The (110) surface of Pt5PdCu4 in P4/mmm (7.7 Å film) was studied in HISS, where its computed bandgap equals 0.00 eV.
Within TM, γ-nickel orthosilicate is found to have a computed bandgap of 0.00 eV.
Within WC, a (10-10) slab of AlGa2Zr6 (about 13 Å thick (on the ordered crystal's own axes)) is found to have a computed bandgap of 0.00 eV.
a (10-10)-oriented AgAu3Pd3 surface in P6_3/m, #176 (12.9 Å film) was studied in r²SCAN+SOC, where its computed bandgap equals 0.00 eV.
a (11-20)-oriented VScB4 surface in P6/mmm, #191 (6.0 Å film) was studied in HSE12, where its computed bandgap equals 0.00 eV.
Within HSE06 hybrid DFT, a (11-20)-oriented Bi2ZrHf3As2 surface in P3m1, #156 (9.8 Å film) is found to have a computed bandgap of 0.00 eV.
Within HSE12s+SOC, a (101) film of Mg3RhAg2 (about 9 Å thick (on the ordered crystal's own axes), with Au for the outermost Ag) is found to have a computed bandgap of 0.00 eV.
TiMn2S4 in C2/m, #12 was studied in HSE06 hybrid DFT, where its computed bandgap equals 0.00 eV.
The (11-20) surface of K2Pb2AsSb in P3m1 (4.4 Å film) was studied in HSE06 hybrid DFT, where its computed bandgap equals 1.11 eV.
The (010) surface of CoCu7 in P21/m (3.7 Å film) was studied in HSEsol, where its computed bandgap equals 0.00 eV.
Within r2SCAN meta-GGA, RuTlTeO6 in P312 is found to have a computed bandgap of 0.00 eV.
Within r²SCAN+D3(BJ)+SOC, Al3PtY3Ge2 in P-62m, #189 is found to have a computed bandgap of 0.00 eV.
Pd4TiHfO12 in C2/m, #12 was studied in HSE06 hybrid DFT, where its computed bandgap equals 2.37 eV.
Within DFT-LDA, ZnCuPtTa in F-43m, #216 is found to have a computed bandgap of 0.00 eV.
a (10-10)-oriented SnRh2Ba surface in P6_3/mmc, #194 (7.9 Å film) was studied in DFT (PBEsol), where its computed bandgap equals 0.00 eV.
orthorhombic lanthanum indate in Pnma, #62 was studied in B3PW91, where its computed bandgap equals 4.65 eV.
Within HSEsol, GaAs in P42/mnm is found to have a computed bandgap of 1.24 eV. As measured, GaAs (phase not stated) has a band gap of 1.43 eV (low-temperature grown).
Within HSE06 hybrid DFT, a sheet of HfSnPtS6 in P312 (4 layers) (remark: doubtful: the cell may not be fully relaxed) is found to have a computed bandgap of 2.27 eV.
Within HSE06 hybrid DFT, Al2GaAsSb2 in I-4m2, #119 is found to have a computed bandgap of 1.08 eV.
The (110) surface of sellaite (magnesium fluoride) (9.8 Å film) was studied in HSE06 hybrid DFT, where its computed bandgap equals 8.13 eV. Experiment gives bulk MgF2 (P42/mnm) a band gap of 12.4 eV (reflectance).
Within r²SCAN+D4, the (100) surface of SrIn8 in I4/mmm (19.6 Å film) is found to have a computed bandgap of 0.00 eV.
a (110)-oriented Rh4Ir surface in I4/m, #87 (8.5 Å film) was studied in EV93, where its computed bandgap equals 0.00 eV.
a (110)-oriented SnPb3Se3Te surface in P4mm, #99 (6.3 Å film) was studied in HISS, where its computed bandgap equals 1.27 eV.
Within PBEsol+DMFT, a (010)-oriented CrZr2N3 surface in Immm, #71 (9.0 Å film) is found to have a computed bandgap of 0.00 eV.